First-principles data

1. Bi2Zr9N6 in P-62m: r2SCAN (remark: the magnetic order is undecided) highest magnetic moment on any atom 0.06 Bohr magnetons, saturation magnetisation μ_0M_s 0.05 T, absolute spin polarisation at the Fermi level 24 %
2. monoclinic GaAlO3 in C2/m: HSE06 calculated min. direct gap 5.55 eV [lab value: GaAlO3 (alloy, R-3c): band gap = 6.45 eV (film, XPS energy-loss onset)]
3. Al2BiSb in I-42d, (110) surface: r2SCAN r²SCAN ΔE_ads(N) 0.29 eV
4. LaTiTaO6 in P312: r2SCAN formation energy -3.46 eV per atom
5. MgAl2Se4 in R-3m: r²SCANh calculated min. direct gap 2.29 eV, calculated electronic band gap E_g with SOC included 2.16 eV, calculated density 3.81 g/cc, E_hull (compound itself excluded from the hull) 29 meV atom⁻¹
6. ZnCrO4 in I-4: r2SCAN mean atomic volume 18.9 A^3/atom
7. K2La2Ti3O10 in I4/mmm: r2SCAN bulk elastic modulus 116 GPa
8. NbGeSb in I4/mmm: r2SCAN mean atomic volume 19.3 A^3/atom
9. OsIrSiP7 in Pc: r²SCANh calculated band gap 1.55 eV
10. Ba3V4O13(20-1) slab in C2/c: r2SCAN E_surf 0.48 J m⁻²
11. Hf5Sn2B8 in P-6m2: PBEsol magnetization M 0.00 μB/atom
12. HfTi2C in Cmmm: r2SCAN magnetization M 0.00 μB/atom
13. YHf2Au7(110) slab in P4/mmm: r2SCAN work function 4.22 eV
14. BaB2O4 in Pbcn, compare: structure: BEEF-vdW against the same structure relaxed again BEEF-vdW energy relative to the lower-energy structure reported in its trial -14 meV atom⁻¹
15. Li2ZnSe2 in Pmm2: r²SCAN+rVV10 calculated density 4.02 g/cc, atomisation energy per atom 3.22 eV per atom
16. TaNb2Re3(010) slab in Cmmm: r2SCAN E_surf 3.25 J m⁻²
17. PrNiSn2 in Cmcm: r2SCAN calculated density 7.87 g/cc, total density of states (TDOS) at E_F 0.451 per eV per atom
18. Nb2S in P4/nmm: r²SCAN+D4, harmonic min. optical phonon freq. at Γ (DFT-r2SCAN, neg. if imag.) 70 cm⁻¹, maximum Γ-point phonon frequency ω_max (r²SCAN, no non-analytic term correction) 319 cm⁻¹, DFT (r2SCAN) frequency of the lowest-lying period-doubling lattice mode (imaginary taken as negative) 37 cm⁻¹, frequency of the leading phonon instability in r²SCAN (negative, 0 if no mode is unstable) 0 cm⁻¹, r²SCAN maximum phonon frequency ω_max 346 cm⁻¹, phonon DOS centroid (r2SCAN) 209 cm⁻¹
19. Tl3InO6 in Ia-3: HSE06 calculated min. direct gap 0.79 eV
20. Ca3GdAgPd11O16 in Cm: HSE06 calculated band gap 0.61 eV
21. Cs2Na10Pt13Cu10 in C2/m: r2SCAN surface energy of the most stable facet and termination 0.02 J m⁻²
22. Li2V7Si4S16 in Pm: HSE06 calculated min. direct gap 2.74 eV
23. La3Sc2Ga3O12 garnet: PBEsol magnetization M 0.00 μB/atom
24. Lu2S3 in R-3m: rev-vdW-DF2 calculated density 6.27 g/cc, E_hull (compound itself excluded from the hull) 80 meV atom⁻¹ [lab value: Lu2S3 (corundum, R-3c): density = 6.26 g/cm³]